compound, symmetry, system, method, remark, magnetization M [μB/atom], measured
FeNi₃B₄, Cm, +1.5% shear strain between [010] and [001], PBEsol, -, 0.1, -
Mo₃Co, P4/mmm, on the lattice of Fe3Co, r2SCAN, -, 0.5, -
RuFe₂Pd, P4/mmm, -, PBEsol, not the ground state, 1.7, -
CaCr₂B₂O₇, R3̄c, -, r2SCAN, -, 0.0, -
FePtPd6, P4/mmm, -, PBEsol, -, 0.6, -
HfVO₄, Pmmn, at 8 GPa, BLYP, -, 0.2, -
FeCoNiAl, P4mm, +4.5% shear strain between [100] and [001], LDA, -, 1.0, -
Ti₃Mn₃InSb, Amm2, -, r2SCAN, doubtful, 0.7, -
TiVI₆, P3̄1m, -0.5% uniaxial strain along [0001], r²SCAN+rVV10, -, 0.4, -
LaMnZn₂, P4/mmm, -1% uniaxial strain along [100], PBE, -, 0.8, -
VMn2Al, P42/mmc, -, PBEsol, doubtful, 0.5, "VMn2Al (Fm-3m): saturation moment per atom 0.4575 μB (polycrystal, 5 K, SQUID VSM magnetisation)"
FeCoB₂, I4̄m2, -, r2SCAN, -, 0.5, -